First-principles data

1. orthorhombic barium fluoride [Pnma]: PBE volume 18.6 Å³/atom; vs lab value: BaF2 (Fm-3m): volume = 19.86 Å³/atom (diffraction)